DFT results

Q: What does r2SCAN meta-GGA give for Ti2ZrO2 [Cmmm, No. 65]?
A: The magnetization M is 0.00 μB per atom.

Q: What does r2SCAN meta-GGA give for ZrScO3 [R32, No. 155]?
A: The ΔHf is -3.47 eV per atom.

Task: estimate the r2SCAN meta-GGA result for chromium(II) selenide (CrSe) [P4/nmm, No. 129].
Answer: maximum magnetic moment on an individual atom 3.41 μ_B, magnetisation μ0M 0.00 T and energetic preference for ferromagnetism over the lowest-lying alternative ordering -109 meV per magnetic atom
Experiment gives CrSe (P63/mmc) an ordered moment of 2.9 μB (powder, for Cr, in the basal plane, neutron diffraction).

Task: estimate the r2SCAN meta-GGA result for AlFeMn [I4mm, No. 107].
Answer: E_compound − E_competing phases 96 meV/atom and N(EF) 1.09 per eV per atom

Task: estimate the r2SCAN meta-GGA result for Sc7Si3 [I4/mcm, No. 140].
Answer: ΔHf -0.59 eV per atom

Task: estimate the r2SCAN meta-GGA result for MoSrC [P-3m1, No. 164].
Answer: magnetization M 0.00 μB per atom

Task: estimate the r2SCAN+rVV10 result for Bi3Pd3Y [P3, No. 143].
Answer: magnetization M 0.00 μB per atom

Task: estimate the optB86b-vdW result for Bi2TiO5 [P4mm].
Answer: ΔHf -1.93 eV per atom